ordered MgS0.25Se0.25Te0.5 [P3m1] by MACE-MPA-0 (machine-learned potential) → single-crystal elastic constant C44 13.30 GPa, Voigt-Reuss-Hill Poisson ratio ν_VRH 0.344, longitudinal wave velocity of the polycrystalline aggregate 4.480 km s⁻¹, transverse acoustic velocity v_T in polycrystalline form 2.184 km s⁻¹, Θ_D (elastic) 235.9 K
FePbF6 [Fm-3m] by MS-PBEl → magnetic moment per atom 0.52 μB per atom
rutile-type ZrO2 by r2SCAN meta-GGA → calculated density 5.302 g/cm^3, average distance from each atom to its closest neighbor 2.105 Å, lattice parameter a 4.868 Å, lattice parameter c 3.257 Å, average distance from the Zr site to its 6 nearest neighbors 2.106 Å; vs experiment: ZrO2 (phase not stated): density 6.1 g/cm³ (ceramic, approximate value)
Bi2O2Te [I4/mmm] by PET-MAD-S 1.6 (machine-learned potential) (remark: without LO-TO splitting) → maximum zone-center phonon frequency (no LO-TO splitting) 394 1/cm
tetragonal MoGe2 by PBEsol+DMFT → largest persistent d-electron local moment in the paramagnet 0.000 μB, instantaneous d-shell moment (maximum over sites) 1.712 μB, mass enhancement m*/m 1.070
hcp Al, +3.6% shear strain between [1-100] and [0001] by EAM (force field) → ΔE vs. the undeformed cell 1.643 meV/atom, shear stress τ 0.812 GPa
Sr2SCl2 [R-3m], on the lattice of Sr2SBr2 by vdW-DF3-opt2 (remark: without LO-TO splitting) → maximum zone-center phonon frequency (no LO-TO splitting) 232 1/cm
PbZrP2O8 [P-3m1] by MS-PBEl (remark: doubtful) → hole eff. mass (directional harmonic avg.) 4.675 m_e
Ba4Se2BrCl3 [Cm] by PET-OMAD-S+D3(BJ) (machine-learned potential) → incompressibility 36 GPa
Hf2InC MAX phase by HISS → atomic volume 17.5 A^3/atom
Rb6OTe2 [P-3m1], on the lattice of Cs6OTe2 by PBEsol+D4 → one-third of the trace of the high-frequency dielectric tensor 4.170, zero-frequency electronic refractive index (directional average) 2.042
Sr2NiAuN [P4/mmm] by SCAN+rVV10 → density of states N(E) averaged over approximately E_F ± 0.2 eV 0.473 states/eV per atom
GeSi2 [Imma], at 6 GPa by r2SCAN meta-GGA → lattice parameter a 3.821 Å, cell parameter along the b axis 11.46 Å, lattice parameter c 5.401 Å, calculated density 3.617 g/cm^3, average distance from each atom to its closest neighbor 2.324 Å, shortest center-to-vertex distance in the Ge coordination polyhedron 2.354 Å
Ti2RuAl3 [P3m1] by r2SCAN meta-GGA → density of states N(E) averaged over approximately E_F ± 0.2 eV 0.869 states/eV per atom, direction-averaged Drude plasma frequency 3.560 eV, ab-plane unscreened plasma frequency 4.157 eV, ħω_p,c 1.862 eV, mean ρ_0 × λ over crystal directions 12.79 10⁻¹⁶ Ω m², (ρλ)_ab 10.38 10⁻¹⁶ Ω m²
ordered Hg0.25Mg0.75Te0.75Se0.25 [Pm] by DFT-LDA → hole eff. mass (directional harmonic avg.) 0.224 m_e, Voigt–Reuss–Hill shear modulus 13.29 GPa, Young's modulus (Voigt–Reuss–Hill average) 36.06 GPa, Γ-point frequency of the computational cell's topmost phonon branch 296.0 1/cm, ΔH_mix relative to HgMg3Te4 (Amm2) and HgMg3Se4 (Amm2) 14.05 meV/atom, Voigt-Reuss-Hill Poisson ratio ν_VRH 0.357
cubic perovskite CsMgCl3 by GW (G₀W₀@HSE06) → calculated minimum direct band gap 7.601 eV; vs experiment: CsMgCl3 (P63/mmc): band gap 8.5 eV
Sc3Ir2Cu [P4/mmm] by HSE06 hybrid DFT → incompressibility 133 GPa
ordered AlAs0.75Sb0.25 [Pmm2], +1% biaxial strain in the (001) plane by GFN1-xTB (tight binding) → ΔE vs. the undeformed cell 0.990 meV/atom, average in-plane stress (tensile positive) 0.684 GPa
Al5P2AsN2 [I-4m2], at 1.5 GPa by r2SCAN+D4 (remark: without LO-TO splitting) → maximum zone-center phonon frequency (no LO-TO splitting) 621 1/cm
ordered Ge0.2Si0.8C [P3m1] by HSE06 hybrid DFT (remark: doubtful: it includes the strain energy of another functional's geometry) → formation energy per atom -0.17 eV atom⁻¹
SnGe3 [R-3m], +1% uniaxial strain along [11-20] by DFT (PBEsol) → atomic volume 25.9 A^3/atom
W5Au [Cmmm] by PET-MAD-S 1.6 (machine-learned potential) → atomic volume 16.0 A^3/atom
OsSb4 [C2221] by DFT (PBEsol) → atomic volume 25.2 A^3/atom
BeCdO2 [I-42d] by DFT (PBEsol) → low-frequency dielectric constant 11.7